DFT results

[r2SCAN+rVV10] Cd2SbAs (space group Pca21): ΔEf = -0.11 eV atom⁻¹
[r2SCAN+rVV10, without spin-orbit coupling, over all directions] Co4Sb9As3 (space group R3): average electron effective mass = 0.90 m0
[r2SCAN+rVV10] Nb2Au3Ag3Te8 (space group No. 160): ΔEf = -0.25 eV atom⁻¹
[HSE06] HfZr2N4 (space group C2/m): atomic volume = 12.0 Å³/atom
[HSE06] stibiotantalite (TaSbO4): calculated bandgap energy = 4.21 eV [measured: band gap 3.7 eV (powder, diffuse reflectance)]
[r2SCAN] NdScCr2B8 (space group Amm2): ρ_calc = 5.36 g/cm^3, N(EF) = 0.056 per eV per atom
[PBEsol] Zn3Pt3TiHf2 (space group No. 63), (023) slab: surface formation energy = 1.93 J/m2
[PBEsol] AlGa2ZnLaP4O (space group No. 156): compression modulus = 88 GPa
[r2SCAN+rVV10] GaInS2 (space group No. 10), (011) slab: surface formation energy = 0.73 J/m2
[HSE06 with spin-orbit coupling] BiZn(OH)Te2·5H2O (space group No. 8): uniaxial spin fraction at the CB edge (HSE06) = 57 %, spin splitting at the bottom of the conduction band with the HSE06 hybrid functional = 76 meV, bandgap calculated using HSE06 with SOC = 0.71 eV, spin splitting at the top of the valence band with the HSE06 hybrid functional = 186 meV, linear spin-splitting coefficient at the conduction band minimum (HSE06) = 1.32 eV Å, HSE06-calculated overall uniaxial share of spin polarisation at the conduction band edge = 57 %
[r2SCAN] AlInO3 (space group No. 161): phonon thermal conductivity κph in the direction where it is highest, from the Boltzmann equation with r2SCAN at 300 K = 13.06 W/(m K)
[r2SCAN+rVV10] SnMnN2 (space group No. 33): atomic volume = 13.9 Å³/atom